First-principles data

We ran r²SCAN+rVV10 on PbBiO2I (space group P4/mmm, No. 123) and found that its volume per atom is 22.1 Å³ per atom. We ran r²SCAN+rVV10 on HAsO3 (space group Cc) and found that its density is 4.41 g/cm^3, its E_compound − E_competing phases is 21 meV atom⁻¹ and its cohesive energy per atom is 3.99 eV atom⁻¹. When Co2Fe3AlO8 (space group R3m, No. 160) is calculated with PBE+U, the net magnetic moment μ is 1.07 μB per atom. We ran HSE06 on PbPdF6 (space group R-3m, No. 166) and found that its volume per atom is 13.7 Å³ per atom. When rock-salt CdTe (space group Fm-3m) is calculated with r²SCAN, the G is 22 GPa and the tensile modulus is 58 GPa. As measured, CdTe (F-43m) has a shear modulus of 13.9 GPa (polycrystal). As measured, CdTe (zincblende, F-43m) has a Young's modulus of 37 GPa. We ran r²SCAN on BaCu2(BO3)2 (space group I4/mcm, No. 140) and found that its net magnetic moment μ is 0.00 μB per atom. When Lu(OH)Cl2 (space group P21/m, No. 11) is calculated with r²SCAN+D4, the min. optical phonon freq. (Γ point) is 76 cm⁻¹ and the maximum zone-center phonon frequency with LO-TO splitting is 3718 cm⁻¹. We ran G0W0 with spin-orbit coupling on LuOCl (space group P4/nmm, No. 129) and found that its computed Eg is 7.12 eV. When PbLuCuS3 (space group Cmcm, No. 63) (gap: HSE06, wavelength: 589, thickness: 500) is calculated with r²SCAN+rVV10 with independent particles and HSE06's gap, the polarization-dependent absorption edge shift is 0.25 eV, the optical absorption coefficient α at 589 nm is 0.00 per μm, the maximum theoretical power conversion efficiency (PCE) of a solar absorber layer 500 nm thick is 7.1 % and the high-frequency dielectric constant ε∞ in the independent-particle approximation is 8.34. We ran r²SCAN on Na2CdCl4 (space group I-42d) and found that its computed smallest valence-to-conduction band separation at the same k-point is 4.30 eV. We ran HSE06 on K2PtSe2 (space group Immm) and found that its computed smallest valence-to-conduction band separation at the same k-point is 2.59 eV. When V2SbAsO6 (space group R3, No. 146) is calculated with r²SCAN, the volume per atom is 14.6 Å³ per atom. When Na2LiIn2Bi3 (space group Cmcm, No. 63) is calculated with r²SCAN+rVV10, the density is 6.28 g/cm^3, the cohesive energy per atom is 2.42 eV atom⁻¹ and the Fermi-level density of states is 0.061 per eV per atom. When FePdF6 (space group C2/c, No. 15) is calculated with r²SCAN+U, the formation enthalpy is -2.00 eV atom⁻¹. When YbSbO4 (space group P2/c, No. 13) is calculated with r²SCAN, the net magnetic moment μ is 0.00 μB per atom. When LaIrAl2Si (space group I4mm, No. 107) is calculated with r²SCAN, the net magnetic moment μ is 0.00 μB per atom. We ran r²SCAN on LiBeAl2 (space group Cmcm) and found that its G is 51 GPa and its tensile modulus is 122 GPa. When CsTbSe2 (space group P63/mmc, No. 194) is calculated with PBE (remark: 4f moments left out), the net magnetic moment μ is 0.00 μB per atom. We ran r²SCANh on cubic SrFeO3 and found that its density is 5.68 g/cm^3. Experimentally, it has a density of 5.488 g/cm³ (perovskite, from unit-cell volume). When tau-boride Zr2Ni21B6 is calculated with r²SCAN, the volume per atom is 10.0 Å³ per atom. In the lab, Zr2Ni21B6 (Fm-3m) shows a volume of 10.35 Å³/atom (diffraction). When RbBaGaThTe5 (space group Cmc21, No. 36) is calculated with HSE06 under pressure (with r²SCAN+rVV10's cells and pressures), the HSE06 minimum direct gap deformation potential dE_g^dir/d ln V is 0.65 eV. We ran spin-polarised G0W0@r²SCAN (with PBE+U's spin-orbit coupling added) on AgMnO2 (space group C2/m) (start: r²SCAN) and found that its G0W0 quasiparticle band gap including spin-orbit coupling (r2SCAN starting point) is 1.72 eV, its splitting between majority- and minority-spin CBMs in r²SCAN-based G0W0 with spin-orbit interaction is 0.00 eV and its r2SCAN+G0W0+SOC separation between the conduction band edge and the lowest unoccupied d state is 0.00 eV. We ran r²SCAN on HfPtGa5 (space group P4/mmm) and found that its volume per atom is 17.2 Å³ per atom. When Sc3Hg4C (space group R-3, No. 148) is calculated with r²SCAN, the volume per atom is 20.9 Å³ per atom. We ran r²SCAN+rVV10 on Cs2Mn2O3N (space group R3, No. 146) and found that its density is 5.09 g/cm^3, its E_compound − E_competing phases is 91 meV atom⁻¹ and its cohesive energy per atom is 4.27 eV atom⁻¹. When LiEu2CuSb2 (space group Pmmn, No. 59) is calculated with r²SCAN, the volume per atom is 25.4 Å³ per atom. When cubic elpasolite Cs2NaYF6 is calculated with r²SCAN, the net magnetic moment μ is 0.00 μB per atom. We ran r²SCAN on Ba2TaO3(BO3) (space group P21, No. 4) and found that its G is 42 GPa and its tensile modulus is 111 GPa. When KAg8Mn4Cl24 (space group C2/m, No. 12) is calculated with r²SCAN+U+rVV10 (remark: the magnetic order is undecided), the net magnetic moment μ is 0.00 μB per atom. When OH2Br2 (space group P21, No. 4) is calculated with optB86b-vdW, the net magnetic moment μ is 0.00 μB per atom. We ran r²SCAN+rVV10 on Rb2GeAs2 (space group Ibam, No. 72) and found that its density is 3.97 g/cm^3, its E_compound − E_competing phases is -36 meV atom⁻¹ and its cohesive energy per atom is 2.89 eV atom⁻¹. We ran r²SCAN on NaAc2ReO6 (space group Fm-3m, No. 225) and found that its net magnetic moment μ is 0.20 μB per atom.